Computed values

tetragonal AgPb2Se6 [I4/mcm, no. 140] / r²SCAN+rVV10 / enthalpy of formation: -0.25 eV per atom
cubic RhPb [Pm-3m, no. 221] / r²SCAN+rVV10 / atomic volume: 18.4 A^3/atom [expt.: RhPb (P6/mmm): volume 20.61 Å³/atom (diffraction)]
1.6 µm of GaP, doped to 1e15 cm⁻³ / diode avalanche simulation with ionisation coefficients from HSE06-matched PBE bands and PBE phonons / reverse bias at breakdown: 73.3 V
Zr solute in Al under +1.5 GPa at T = 520 °C / VASP (PBE) (remark: positive pressure is hydrostatic tension) / activation energy for vacancy–solute exchange: 1.02 eV / effective attempt frequency: 5.18 THz / activation energy of diffusion of the solute: 1.66 eV / solute diffusion coefficient as log₁₀ D (D in cm²/s): -12.19